First-principles data

- AsS15Sm16 (P4/mmm, No. 123): the Hubbard-I limit (on PBEsol, with multiplets scaled to measurement) energy of the unoccupied 4f level above the Fermi level 0.39 eV, mean lanthanide oxidation state in the Hubbard-I limit 3